Computed values

1. cubic Hf₈CN [Fm-3m]: r2SCAN meta-GGA calculated Eg 0.00 eV
2. palmierite-type Ba₃P₂O₈: HSE06 hybrid DFT calculated Eg 7.04 eV
3. hexagonal AgIn₂ [P6₃/mmc]: PBEsol+D3(BJ) calculated Eg 0.00 eV; vs measured: AgIn2 (C16, I4/mcm): band gap 0 eV (a metal, no gap)
4. B3NP2 [Imm2], +2.4% uniaxial strain along [001]: evGW@r²SCAN calculated Eg 1.80 eV
5. SrWO4 [R-3m]: HSE06 hybrid DFT calculated Eg 2.82 eV
6. trigonal Al₃B₃As₄Sb₂ [P3m1], biaxially strained by +1.5% in the (0001) plane, cell otherwise fixed: WC calculated Eg 0.00 eV
7. Ti6Nb3NiPd2 [Cmmm]: r²SCAN+rVV10 calculated Eg 0.00 eV
8. orthorhombic BaMg₂O₃ [Immm], at 4 GPa: DD-r²SCANH calculated Eg 6.06 eV
9. orthorhombic Ca₂Y₂AgAuTe₆ [Amm2]: HSEsol calculated Eg 1.27 eV
10. tetragonal CaSnTe₂ [P4/mmm]: ωB97X calculated Eg 4.07 eV
11. trigonal TiCuAl₃ [P3m1]: r²SCAN-L calculated Eg 0.00 eV
12. Cd2GeSe4 [I-42m], +2.4% biaxial strain in the (001) plane, other dimensions held: r²SCAN+D3(BJ)-ATM calculated Eg 1.64 eV
13. tetragonal IrPtNiAl₃ [P4mm]: HSE06 hybrid DFT calculated Eg 0.00 eV
14. 3R-MoTe₂, biaxially strained by +3% in the (0001) plane, cell otherwise fixed: r²SCAN+rVV10 calculated Eg 0.54 eV; vs measured: unstrained MoTe2 (2H, P63/mmc): band gap 0.88 eV (300 K, infrared measurement at ambient conditions)
15. monoclinic Sc₂GaN₃ [C2/c]: r2SCAN meta-GGA calculated Eg 1.35 eV
16. HfPtAl [P63/mmc]: HISS calculated Eg 0.00 eV